First-principles data

LiZr2Mo in P4/mmm
functional: PET-OMat-S (machine-learned potential)
V/N: 20 A^3/atom

Pd$_4$Ni$_3$Co in R3m, #160
functional: r2SCAN
V/N: 13 A^3/atom

C$_6$H$_6$N$_2$O$_2$Te in P$\bar{1}$, #2, under 1.5 GPa pressure
functional: r²SCAN+D4+SOC
V/N: 10 A^3/atom

HgS in P3m1, #156
functional: MACE-MPA-0 (machine-learned potential)
V/N: 27 A^3/atom
lab value: HgS (F-43m): volume 25.05 Å³/atom (diffraction)